Simulation summary

rutile ZnF2 (P42/mnm)
functional: HSEsol
average volume per atom: 11.3 Å³/atom
experiment: volume = 11.56 Å³/atom (293 K, diffraction)

LuNiSi3 (lutetium nickel silicide) (Cmmm)
functional: B3LYP
Θ_D: 456 K